## PbCuO2 in #129, +1.6% biaxial strain parallel to (001)
SCAN results
calculated energy band gap: 0.00 eV

## Ti3SnS8, sheet
GGA-PBE results
mean NN distance: 2.459 Å
out-of-plane distance between the outermost atoms: 2.877 Å
a: 7.022 Å
mean bond length between the Ti site and its 6 nearest neighbours: 2.450 Å

## β-MoSi2
BLYP results
E_f: -0.10 eV/atom
measured: MoSi2 (I4/mmm): formation enthalpy = -132 kJ/mol (298 K, Knudsen effusion)

## Cs2AgGaCl6 in #164, +0.8% [0001] uniaxial strain
GGA-PBE results
a: 7.401 Å
lattice constant c: 6.790 Å
volumetric mass density: 3.382 g/cm³
mean NN distance: 2.707 Å
min. Ag–1NN distance: 2.782 Å
maximum distance from Ag to its first-shell neighbors: 2.782 Å

## Li4GeSiSe6 in #8
GGA-PBE results
CBM effective mass: 0.68 mₑ

## CaBe2Ge2 in P4/nmm
DFT-LDA results
E_f: -0.35 eV/atom

## TaNbO5 in #11
GGA-PBE results
cell volume per atom: 14.1 Å3/atom

## 2H delafossite CuInO2
GGA-PBEsol results
calculated energy band gap: 0.39 eV

## ThIrAl in #189, at the lattice parameters of ThIrGa
GGA-PBEsol results
DOS near EF (about ±0.2 eV): 0.618 states/eV per atom

## Rb3K3NiO4 in #186
PBE+U results
E_f: -1.22 eV/atom

## SnWSe4 in #10
MACE-MPA-0 (machine-learned potential) results
remark: doubtful: it includes the strain energy of another functional's geometry
E_f: -0.24 eV/atom

## GeZn2O3 in #156
DFT-LDA results
remark: doubtful: it includes the strain energy of another functional's geometry
E_f: -1.34 eV/atom